First-principles data

r2SCAN gives BO$_4$V (I$\bar{4}$) an energy above the convex hull of 17 meV atom⁻¹, a cohesive energy (E$_{coh}$) of 6.19 eV/atom and a density of 2.48 g/cm³. HSE06 gives intermetallic CaMn$_2$Bi$_2$ (P$\bar{3}$m1) a calculated direct gap E$_g$^dir of 1.22 eV. r2SCAN gives intermetallic CuZnAl$_4$ (I4$_1$/amd) a resistivity–mean free path product along the worst axis of 13.6 ×10⁻¹⁶ Ω m². r2SCAN predicts that intermetallic LaRhCu (P$\bar{6}$m2) has a 5d-projected local density of states at the Fermi level per eV per lanthanum atom of 0.47, a 4f-projected local density of states at the Fermi level per eV per lanthanum atom of 0.055, a 4d-projected local density of states at the Fermi level per eV per rhodium atom of 0.56 and a 3d-projected local density of states at the Fermi level per eV per copper atom of 0.23. r2SCAN gives samarium silver arsenide (SmAgAs$_2$) (Pnma) a 5d-projected local density of states at the Fermi level per eV per samarium atom of 0.088, a 4d-projected local density of states at the Fermi level per eV per silver atom of 0.032, a 4s-projected local density of states at the Fermi level per eV per arsenic atom of 0.012 and a 4p-projected local density of states at the Fermi level per eV per arsenic atom of 0.15. r2SCAN gives scandium titanium nitride (ScTi$_2$N$_2$) (Immm) an unscreened free-electron (Drude) plasma energy of 3.98 eV, a smallest eigenvalue of the unscreened plasma frequency tensor of 3.80 eV, a lowest plasmon energy of 6.16 eV, a solar-weighted absorptance of an optically thick sample of 50 %, a visible transmittance T$_{vis}$ at a film thickness of 10 nm of 33 % and a spectral extent of optical hyperbolicity of 0.00 eV. r2SCAN predicts that Mn6CoRu (Cmmm) has an imaginary part of the interband dielectric function at 3 eV of 20 and an imaginary part of the interband dielectric function at 5 eV of 7.5. r2SCAN+U gives calcium chromium hafnium oxide (CaCr$_2$HfO$_6$) (R3) a m$_e$* in the ab plane of 4.2 m_0 and a m$_e$* along c of 4.1 m_0. r2SCAN gives Ca6Zn2N (Fm-3m) a wavelength at the reflectance minimum of 410 nm and a R$_{min}$ at the reflectivity dip of 30 %. r2SCAN gives intermetallic Sr$_2$Au$_4$ZnAl$_3$ (P$\bar{4}$m2) a 4d-projected local density of states at the Fermi level per eV per strontium atom of 0.66, a 5d-projected local density of states at the Fermi level per eV per gold atom of 0.092, a 3d-projected local density of states at the Fermi level per eV per zinc atom of 0.008 and a 3p-projected local density of states at the Fermi level per eV per aluminum atom of 0.65. r2SCAN shifted to the HSE06 gap predicts that sodium molybdenum oxide (Na$_4$MoO$_5$) (I4) has a direct absorption onset at α = 1 μm⁻¹ of 4.42 eV, a calculated excess of the optical onset over the energy gap of 0.01 eV, a direct absorption onset at α = 10 μm⁻¹ of 5.13 eV, a direct absorption coefficient at 589 nm of 0.00 per μm and a maximum theoretical PV efficiency for a 0.5-micrometer-thick absorber (direct absorption only) of 0.0 %. r2SCAN+rVV10 gives potassium calcium cadmium bromide (KCaCdBr$_5$) (C2/c) an energy above the convex hull of 58 meV atom⁻¹, a cohesive energy (E$_{coh}$) of 3.20 eV/atom and a density of 3.56 g/cm³. r2SCAN gives barium silver germanide (Ba$_8$Ag$_2$Ge) (Cm) a resistivity–mean free path product along the worst axis of 113 ×10⁻¹⁶ Ω m² and a charge-current spin polarization P$_j$ of -1 %. r2SCAN+rVV10 shifted to the HSE06 gap predicts that C6H4N2O (P21/c) has a direct absorption onset at α = 1 μm⁻¹ of 3.43 eV, a calculated excess of the optical onset over the energy gap of 0.06 eV, a direct absorption onset at α = 10 μm⁻¹ of 3.45 eV, a direct absorption coefficient at 589 nm of 0.00 per μm and a maximum theoretical PV efficiency for a 0.5-micrometer-thick absorber (direct absorption only) of 1.5 %. r2SCAN gives Ba2MgSi2O7 (C2/c) an incompressibility of 82 GPa. As measured, it has a bulk modulus of 85 GPa (high-pressure synchrotron X-ray diffraction). r2SCAN predicts that titanium germanide (Ti$_2$Ge) (I4/mcm) has a V$_{zz}$ at the Ti nucleus of -0.88 ×10²¹ V/m², an EFG asymmetry parameter η at the Ti site of 0.65, a Ti quadrupolar coupling constant C$_Q$ (absolute value) of 5.26 MHz, a max. NQR freq. (Ti) of 1.08 MHz, a V$_{zz}$ at the Ge nucleus of 12.1 ×10²¹ V/m² and an EFG asymmetry parameter η at the Ge site of 0.00. r2SCAN+rVV10 gives LaSnSb (Cmcm) a resistivity–mean free path product along the worst axis of 34.9 ×10⁻¹⁶ Ω m². r2SCAN gives erbium phosphate (ErPO$_4$) (I4$_1$/amd) an incompressibility of 162 GPa. As measured, it has a bulk modulus of 168 GPa. r2SCAN+U predicts that sodium barium chromium fluoride (Na$_2$Ba$_3$Cr$_4$F$_{20}$) (P2$_1$/c) has a Cr–F nearest-neighbor distance of 1.89 Å, a Na–F nearest-neighbor distance of 2.22 Å and a Ba–F nearest-neighbor distance of 2.64 Å. r2SCAN gives nickel zinc silicide (NiZnSi) (P4/nmm) a Bader volume averaged over Ni sites of 11.7 Å^3, a Bader volume averaged over Zn sites of 12.8 Å^3 and a Bader volume averaged over Si sites of 15.0 Å^3. r2SCAN predicts that intermetallic Y$_6$ZnGa$_2$ (Immm) has a Ga 4p orbital occupancy per atom of 2.6 and a barycentre of the filled part of the Ga 4p band referenced to the Fermi energy of -1.57 eV. r2SCAN predicts that Cs4OsO6 (R-3c) has a V$_{zz}$ at the O nucleus of 2.54 ×10²¹ V/m², an EFG asymmetry parameter η at the O site of 0.07, an O quadrupolar coupling constant C$_Q$ (absolute value) of 1.57 MHz and a max. NQR freq. (O) of 0.471 MHz. r2SCAN+rVV10 predicts that barium lanthanum plutonium telluride (Ba$_3$La$_2$PuTe$_6$) (C2/m) has a V/N of 37.5 Å³ per atom. r2SCAN predicts that tungsten manganese phosphide (WMnP$_2$) (P6$_3$/mmc) has a wavelength at the reflectance minimum of 690 nm and a R$_{min}$ at the reflectivity dip of 46 %. r2SCAN+rVV10 predicts that N$_2$O$_2$S$_4$ (P$\bar{1}$) has a N 2p orbital occupancy per atom of 3.4, a N 2p-band center vs. VBM (occupied states) of -3.78 eV, a S 3p orbital occupancy per atom of 3.0, a S 3p-band center vs. VBM (occupied states) of -4.03 eV, an O 2p orbital occupancy per atom of 4.7 and an O 2p-band center vs. VBM (occupied states) of -3.66 eV. r2SCAN+U predicts that O$_{12}$P$_4$W (C2/c) has a largest local spin moment inside an integration sphere of 0.96 Bohr magnetons, an average spin splitting within 1 eV below the valence band maximum of 0.008 eV, a mean spin-splitting energy over the first 1 eV of the unoccupied bands of 0.010 eV and a total energy of the lowest non-AM ordering minus that of the lowest AM ordering of 0.0 meV per magnetic atom. r2SCAN predicts that intermetallic SrIn$_5$Ga$_2$ (Immm) has a real part of the dielectric constant at a wavelength of 633 nm of -19 and an imaginary permittivity ε″ at 633 nm of 35. r2SCAN+rVV10 predicts that barium manganese zinc phosphide (BaMnZnP) (P4/nmm) has a CIELAB lightness L* of 69, an a* (CIELAB colour) of 2, a yellowness (b*) of -2 and a C* (CIELAB color) of 2. r2SCAN+rVV10 gives TeSeO (P21/m) a Bader volume averaged over Te sites of 19.6 Å^3, a Bader volume averaged over Se sites of 29.5 Å^3 and a Bader volume averaged over O sites of 12.7 Å^3. r2SCAN+rVV10 gives Rb3Ca2US6 (C2/m) a Bader volume averaged over Rb sites of 27.5 Å^3, a Bader volume averaged over Ca sites of 13.6 Å^3, a Bader volume averaged over U sites of 18.5 Å^3 and a Bader volume averaged over S sites of 33.5 Å^3. r2SCAN+U predicts that manganese vanadium tungsten oxide (MnVWO$_6$) (P$\bar{1}$) has a V–O nearest-neighbor distance of 1.76 Å, a W–O nearest-neighbor distance of 1.84 Å and a Mn–O nearest-neighbor distance of 2.16 Å. r2SCAN+U predicts that calcium ferrite (CaFe$_2$O$_4$) (Cmcm) has a formation enthalpy of -2.17 eV/atom. Experiment gives CaFe2O4 (Pnma) a formation enthalpy of -1530.9 kJ/mol (298 K).